Calculated properties

formula & symmetry & system & functional & remark & result & expt. \\
\hline
monoclinic cerium phosphate & - & - & HSE06+D3 & - & unit cell dimension a 6.422 Å; unit cell dimension b 6.985 Å; cell parameter along the c axis 8.149 Å; β 126.34 deg & b = 7.016 Å (diffraction, on the paper's own axes) \\
rutile MgF2 & P42/mnm & - & OFR2 & - & formation energy per atom -3.5 eV/atom & formation enthalpy = -1124.2 kJ/mol, or -3.8839 eV/atom (298 K) \\
Pd2Si & P-62m & - & DFT-HSE06 & - & V/N 14 A^3/atom & volume = 13.94 Å³/atom (diffraction) \\
beta-strontium cyanamide & - & geometry optimized with r2SCAN & LC-ωPBE & - & calculated minimum direct energy gap 10.61 eV & - \\
hexagonal magnesium diboride & - & - & vdW-DF-cx & - & longitudinal wave velocity v$_{l}$ 10.8 km/s; S-wave velocity V$_{S}$ 6.74 km/s; Debye temperature (Θ$_{D}$) 1014 K & Debye temperature = 1050 K (fitted between 20 and 50 K, from the heat capacity's T³ term, on a powder) \\
AuCu3-type uranium trialuminide & - & - & vdW-DF2 & in its own antiferromagnetic order & magnetic moment 0.0 μB/atom & - \\
CsCl-type cesium bromide & Pm$\bar{3}$m, cubic & - & revPBE & - & longitudinal wave velocity v$_{l}$ 1.92 km/s; S-wave velocity V$_{S}$ 1.02 km/s; Debye temperature (Θ$_{D}$) 86.5 K & longitudinal speed of sound = 2.491 km/s (CsCl type, single crystal, 286 K, Hill average of single-crystal constants, ultrasonic pulse), transverse speed of sound = 1.413 km/s (CsCl type, single crystal, 286 K, Hill average of single-crystal constants, ultrasonic pulse), Debye temperature = 148.8 K (from elastic constants, elastic constants at 4.2 K) \\
monoclinic potassium chlorate & - & - & BEEF-vdW, with its ensemble's spread & - & formation energy per atom -0.7 eV/atom & formation enthalpy = -95.1 kcal/mol, or -0.825 eV/atom (single crystal, 298 K) \\
Th$_{7}$Rh$_{3}$ & P6$_{3}$mc, hexagonal & - & r2SCAN+D4 & - & V/N 27 A^3/atom & volume = 27.40 Å³/atom (diffraction) \\
cubic thallium iodide & - & - & SCAN & - & V/N 38 A^3/atom & volume = 36.99 Å³/atom (diffraction) \\
Ni2TaAl & Fm-3m & - & r2SCAN+rVV10, corrected for spin-orbit coupling & - & formation energy per atom -0.5 eV/atom & - \\
Ba$_{4}$Ag$_{3}$Ge$_{20}$ & Pm$\bar{3}$n, cubic & - & r2SCAN+rVV10 & - & formation energy per atom -0.3 eV/atom & - \\
CsErZnTe$_{3}$ & Cmcm, orthorhombic & - & vdW-DF2 & - & unit cell dimension a 4.555 Å; unit cell dimension b 17.236 Å; cell parameter along the c axis 11.998 Å & a = 4.36, b = 16.706, c = 11.534 Å (153 K, diffraction, on the paper's own axes) \\
Ni3V2O8 & Cmce & - & MS2 & in its own antiferromagnetic order & magnetic moment 0.0 μB/atom & - \\
GaAs (gallium arsenide) & - & - & r2SCAN+D4 & - & maximum Gamma-point phonon wavenumber with the LO-TO correction 291 1/cm; ω$_{LO}$(Γ) 291 1/cm & zone-centre LO phonon = 8.55 THz (zinc blende, 296 K, inelastic neutron scattering) \\
akimotoite (magnesium metasilicate) & R$\bar{3}$, rhombohedral & - & DFT-PBE & - & C$_{33}$ 334 GPa; C$_{44}$ 91.5 GPa; C$_{66}$ 139 GPa & C33 = 382 GPa (ilmenite, single crystal), C44 = 106 GPa (ilmenite, single crystal), C66 = 152 GPa (ilmenite, single crystal) \\